{"compound": "WCrO6", "space_group": "P4/nmm, tetragonal", "system": "at 10 GPa", "method": "r²SCAN", "cell volume per atom [Å^3/atom]": 12.5}
{"compound": "Ir8Ni", "space_group": "I4/mmm, tetragonal", "method": "HSE", "cell volume per atom [Å^3/atom]": 13.7}
{"compound": "HfFe5", "space_group": "F-43m, cubic", "method": "GGA-PBEsol", "cell volume per atom [Å^3/atom]": 12.5}
{"compound": "rock-salt CoO", "space_group": "Fm-3m", "system": "-0.8% biaxial strain in the (110) plane", "method": "PET-OMat-S (machine-learned potential)", "remark": "not the ground state", "cell volume per atom [Å^3/atom]": 9.8, "measured": "unstrained CoO (Fm-3m): volume = 9.68 Å³/atom (diffraction)"}
{"compound": "Y6Ag4AlGa", "space_group": "C2/m", "system": "+1.6% biaxial strain in the (010) plane", "method": "r²SCAN", "cell volume per atom [Å^3/atom]": 24.1}
{"compound": "CaF2-type PtAl2", "system": "+1% [111] uniaxial strain", "method": "BEEF-vdW", "cell volume per atom [Å^3/atom]": 17.7, "measured": "unstrained PtAl2 (Fm-3m): volume = 17.20 Å³/atom (diffraction)"}
{"compound": "RuWO5", "space_group": "Amm2, orthorhombic", "method": "r²SCAN", "cell volume per atom [Å^3/atom]": 12.9}
{"compound": "Fe2Cr3O8", "space_group": "R3m", "method": "GGA-PBEsol", "cell volume per atom [Å^3/atom]": 10.4}